## cubic manganese hexafluorozirconate
GGA-PBE results
calculated energy gap: 2.63 eV

## NiAs-type CrTe (space group P63/mmc), +2% uniaxial strain along [11-20], other dimensions held
optB88-vdW results
calculated energy gap: 0.00 eV
experiment: unstrained CrTe (B8_1 (NiAs type), P63/mmc): band gap 0 eV (metallic, no gap)

## GaLuO$_{3}$ (space group Cm)
GGA-PBE results
remark: doubtful: the cells may differ in a second way, such as a distortion that only some of them made, so their differences needn't come from the stated change
calculated energy gap: 2.55 eV

## wurtzite indium(III) arsenide (space group P6$_{3}$mc)
revTPSS results
calculated energy gap: 0.00 eV
experiment: InAs (wurtzite, P63mc): band gap 0.48 eV (nanostructure, 10 K, polarized photocurrent spectroscopy)

## ordered CuBr$_{0.75}$Cl$_{0.25}$ (space group Pm$\bar{3}$m)
HSE results
remark: doubtful: the step to a band edge, which was taken from another method's bands, may not hold here
calculated energy gap: 1.82 eV

## titanium (Ti) (space group P6/mmm), -1.6% biaxial strain in the (11-20) plane
GGA-PBEsol results
calculated energy gap: 0.00 eV
experiment: unstrained Ti (P63/mmc): band gap 0 eV (a metal, no gap)

## wurtzite AlAs (space group P63mc), -3.6% uniaxial strain along [11-20]
r²SCAN+D4 results
calculated energy gap: 1.78 eV
experiment: unstrained AlAs (F-43m): band gap 2.16 eV

## Ca$_{2}$PbSnO$_{6}$ (space group P4/mmm)
GGA-PBE results
calculated energy gap: 0.00 eV